First-principles data

When tetragonal Zn2ScGe2 (space group I4/mmm) is calculated with r2SCAN+rVV10, the N(E) within ~0.2 eV of EF is 0.307 states/eV per atom.

When monoclinic ordered SnS0.5Se0.25Te0.25 (space group C2/m) is calculated with r2SCAN, the formation enthalpy is -0.3 eV atom⁻¹.

We ran PBEsol on Gd2O3 (space group Ia-3) and found that its mean atomic volume is 15 Å^3/atom. Experiment gives Gd2O3 (Ia-3) a volume of 15.70 Å³/atom (diffraction).

We ran PBEsol on ZrSi2 (space group Fddd) (+3% biaxial strain in the (001) plane, other dimensions held) and found that its average distance from each atom to its closest neighbor is 2.669 Å, its distance from zirconium to the closest atom in its first coordination shell is 2.722 Å and its maximum first-shell Zr–neighbour separation r_max is 3.054 Å.

We ran PBE on rhombohedral ordered AlAs0.4Sb0.6 (space group R3m) (on the lattice of Ga5As2Sb3) and found that its CBM effective mass is 0.09 m0.

When YInAlN3 (space group Imm2) (at 4 GPa) is calculated with LDA, the calculated band-gap energy is 1.4 eV.

We ran SevenNet-l3i5 (machine-learned potential) on tetragonal Pd2MnBa (space group P4/mmm) and found that its mean atomic volume is 22 Å^3/atom.

We ran PET-OMat-S (machine-learned potential) on an ultrathin sheet of ordered W0.5Mo0.5S2 (+2.25% biaxial strain in its plane) and found that its strain energy per atom is 13.95 meV per atom and its mean in-plane 2D stress (positive = tensile) is 3.292 N/m.

We ran LDA on tetragonal ordered Ba0.5Ca0.5FCl (space group P4mm) and found that its formation enthalpy is -3.5 eV atom⁻¹.

When trigonal InScYN3 (space group P3m1) (-1% uniaxial strain along [0001]) is calculated with PBEsol, the min. optical phonon freq. at Γ (imag. as negative) is 108.2 cm⁻¹, the ε∞ (isotropic average) is 9.375, the n∞ (orientational average) is 3.062 and the optical birefringence (extraordinary minus ordinary) is -0.088.

We ran PBEsol on rhombohedral Au4C3 (space group R-3m) (at 2.5 GPa) and found that its a is 3.182 Å, its cell length c is 33.17 Å, its crystallographic density Dx is 14.11 g/cm³, its average distance from each atom to its closest neighbor is 2.086 Å, its distance from gold to the closest atom in its first coordination shell is 2.037 Å and its maximum first-shell Au–neighbour separation r_max is 2.259 Å.

When In5Ga2NAs6 (space group R3m) is calculated with PBEsol, the calculated band-gap energy is 0.0 eV.

When orthorhombic Ba3B2As4 (space group P212121) (+1% biaxial strain in the (010) plane) is calculated with PBE (remark: doubtful), the CBM effective mass is 0.70 m0.

We ran SevenNet-l3i5 (machine-learned potential) on triclinic ordered Cs0.5Rb0.5LuSe2 (space group P1) and found that its Voigt–Reuss–Hill shear modulus is 20.46 GPa, its polycrystalline Young's modulus (Hill) is 51.43 GPa, its highest Gamma-point phonon wavenumber of the calculated cell is 165.4 cm⁻¹ and its total energy with respect to the C2/m-ordered phase is 0.360 meV per atom.

We ran MACE-MPA-0 (machine-learned potential) on cubic ordered Ca0.5Sr0.5SnO3 (space group Fm-3m) (remark: without LO-TO splitting) and found that its highest phonon wavenumber at q = 0 (without LO–TO splitting) is 799 cm⁻¹.

We ran PBEsol on M-type lutetium tantalate (remark: without LO-TO splitting) and found that its highest phonon wavenumber at q = 0 (without LO–TO splitting) is 808 cm⁻¹.

We ran r2SCAN on monoclinic TiNbCN (space group Cm) and found that its crystallographic density Dx is 6.627 g/cm³, its average distance from each atom to its closest neighbor is 2.161 Å, its a is 5.338 Å, its b is 3.085 Å, its cell length c is 5.378 Å and its lattice parameter β (conventional cell) is 109.3 °.

We ran PBEsol on 2H-gallium antimonide (+2.25% shear strain between [1-100] and [11-20]) and found that its calculated band-gap energy is 0.0 eV. In the lab, GaSb (P63mc) shows a band gap of 0.84 eV (nanostructure, monochromated valence EELS onset).

When monoclinic ordered YTa0.5Nb0.5O4 (space group C2) is calculated with HSE06@PBE, the calculated band-gap energy is 5.6 eV.

When tetragonal MgTiO3 (magnesium titanate) (space group P4mm) (at 2.5 GPa) is calculated with GW (G0W0@PBE), the calculated minimum direct energy gap is 5.013 eV. As measured, MgTiO3 (geikielite, R-3) at ambient pressure has a band gap of 3.7 eV.

When TiCr3N2 (space group Imm2) is calculated with r2SCAN, the crystallographic density Dx is 6.462 g/cm³, the average distance from each atom to its closest neighbor is 1.976 Å, the a is 3.961 Å, the b is 3.999 Å, the cell length c is 7.522 Å and the average nearest-neighbor distance at the 3-coordinate Cr site is 1.994 Å.

When hexagonal Zr2N2S (space group P63/mmc) (-1.5% uniaxial strain along [1-100]) is calculated with LDA, the hole effective mass (harmonic mean over directions) is 0.449 m0, the strain energy per atom is 1.968 meV per atom and the uniaxial tensile stress (negative in compression) is -2.967 GPa.

When monoclinic MoCrN2 (space group Cm) is calculated with PBEsol, the a is 9.603 Å, the b is 5.530 Å, the cell length c is 5.372 Å, the crystallographic density Dx is 8.194 g/cm³, the average distance from each atom to its closest neighbor is 2.038 Å and the lattice parameter β (conventional cell) is 90.16 °.

We ran r2SCAN on orthorhombic ordered Ta0.25Nb0.75O2 (space group Cmmm) (remark: doubtful: this method may have relaxed the cell to another structure than the given one) and found that its formation enthalpy is -2.8 eV atom⁻¹.